First-principles data

crystal & space group & case & method & result & experiment \\
\hline
SnPtSe4 & - & sheet & DFT (PBE) & electron affinity χ 4.49 eV & - \\
orthorhombic Li$_{2}$PbSe$_{4}$Zr & #25 & at a pressure of 2 GPa & DFT (PBEsol) & length of lattice vector a 3.861 Å; cell parameter along the b axis 5.442 Å; cell parameter along the c axis 8.266 Å; ρ 6.006 g/cm3; avg. NN distance r$_{NN}$ 2.682 Å; mean distance between the zirconium site and the 6 closest atoms 2.690 Å & - \\
rhombohedral BiLiO$_{3}$ & #148 & - & optB88-vdW & directionally averaged hole effective mass (harmonic mean) 3.275 m0 & - \\
cubic La$_{5}$Ru$_{3}$V$_{2}$ & #199 & - & DFT (PBE) & computed E$_{CBM}$ − E$_{VBM}$ over the mesh k-points only (may exceed the true E$_{g}$, taken as 0 if below 0.1 eV) 0.00 eV & - \\
trigonal C$_{2}$GeTa & #156 & - & PET-OMat-S (machine-learned potential) & bulk elastic modulus 177 GPa & - \\
trigonal F$_{3}$Lu & #164 & - & DFT (PBEsol) & static ε$_{r}$ 10.0 & F3Lu (Pnma): static permittivity = 9.093 (along a, 295 K, polarized infrared reflectance) \\
monoclinic C$_{2}$SiTi & #8 & at a pressure of 2 GPa & HSEsol & computed electronic band gap 1.65 eV & - \\
tetragonal O$_{2}$PbSn & #129 & +1.6% (001) biaxial strain & PBE+D3(BJ) & length of lattice vector a 3.994 Å; cell parameter along the c axis 9.661 Å; ρ 7.711 g/cm3; avg. NN distance r$_{NN}$ 2.308 Å; shortest center-to-vertex distance in the Pb coordination polyhedron 2.332 Å; maximum distance from Pb to its first-shell neighbors 2.332 Å & - \\